Simulation summary

1. CdSbAs(010) slab (No. 5): r²SCAN+rVV10 surface energy γ 0.55 J m-2
2. SbSiTe3 (No. 148): r²SCAN+rVV10 computed VBM–CBM gap 0.71 eV; vs observed: band gap 0.6 eV (powder, optical absorption edge)
3. C11b Ti2Pd: r2SCAN modulus of rigidity (G) 65 GPa, Young's modulus of elasticity 172 GPa
4. Ruddlesden-Popper Sr2ZrO4 (No. 139): r2SCAN density 5.07 g/cm^3, cohesive energy (E_coh) 6.33 eV per atom
5. Sb8Se9S3 (P-1): HSE06, with r²SCAN's spin-orbit correction computed band-gap energy (Eg) in the PV cell 1.42 eV
6. Zr2Ti2C3 (No. 12): r2SCAN computed VBM–CBM gap 0.00 eV
7. fluorite CdF2 (No. 225): r2SCAN modulus of rigidity (G) 35 GPa, Young's modulus of elasticity 94 GPa; vs observed: shear modulus 33 GPa
8. Rb2PO3F (No. 62): r2SCAN V/N 18.1 Å^3/atom; vs observed: volume 17.91 Å³/atom (130 K, diffraction)
9. SrGe6N8 (No. 44): r2SCAN density 5.17 g/cm^3, decomposition energy ΔEd (compound minus competing phases) -15 meV atom⁻¹, cohesive energy (E_coh) 4.55 eV per atom
10. BaMg2P2 (P-3m1): AMSET (on r²SCAN's bands) electron mobility in the cell 54.5 cm²/(V s), hole mobility μp in the solar cell 23.7 cm²/(V s)
11. Fe8Al3 (No. 166): r2SCAN V/N 12.2 Å^3/atom
12. La2Te2S (No. 36): G0W0 with the Wannier-Mott model (from r²SCAN) (remark: with the binding by the Wannier-Mott model) computed optical band gap (G0W0-BSE) 2.22 eV, G0W0-BSE energy of the first direct exciton 2.25 eV
13. Fe5Ni7 (No. 123): r2SCAN V/N 11.1 Å^3/atom
14. Sr3CaTi4O12 (Pm): PBEsol density 4.90 g/cm^3, decomposition energy ΔEd (compound minus competing phases) 9 meV atom⁻¹
15. Ag2ZnSnSe2S2 (No. 5): r²SCAN+rVV10 magnetic moment 0.00 μB per atom
16. AuGaI4 (No. 82): G₀W₀@r²SCAN, before the exciton computed G0W0 band gap without excitonic effects 3.19 eV
17. Mg2FeO4 (Cmmm): the RPA on a reaction (on r²SCAN's orbitals, with some energies from r²SCAN+U) (remark: from its rivals and with the correction of another form of a product) V_avg (RPA, vs. Li, lower cutoff 1.5 V) 2.32 V
18. Sr5Si2N6 (C2/c): diffusion Monte Carlo on cohesion (with LDA's fixed nodes, against r²SCAN) ΔE_coh (DMC − DFT) -0.04 eV per atom
19. K2SrF4 (I-42d): HSE06 computed min. direct gap 8.87 eV, bandgap calculated with spin–orbit coupling (SOC) 8.85 eV
20. Sc2Zn (No. 63): r2SCAN magnetic moment 0.00 μB per atom
21. BaO3 (No. 113): r²SCANh computed min. direct gap 3.91 eV, bandgap calculated with spin–orbit coupling (SOC) 3.86 eV, density 5.33 g/cm^3, decomposition energy ΔEd (compound minus competing phases) 143 meV atom⁻¹
22. Sr3Al2P4 (No. 15): HSE06 computed VBM–CBM gap 1.97 eV
23. B2 PdAl: r²SCAN+DMFT at 600 K with a fixed double counting, paramagnetic PM-state E_gap (DMFT) 0.0 eV, DMFT quasiparticle mass enhancement m*/mb 1.00, coefficient of the T-linear electronic heat capacity per formula unit in DMFT 1.2 mJ/(mol K²), local magnetic moment at long times in dynamical mean-field theory 0.00 Bohr magnetons
24. MnFe3Al4 (No. 123): r2SCAN magnetic moment 0.07 μB per atom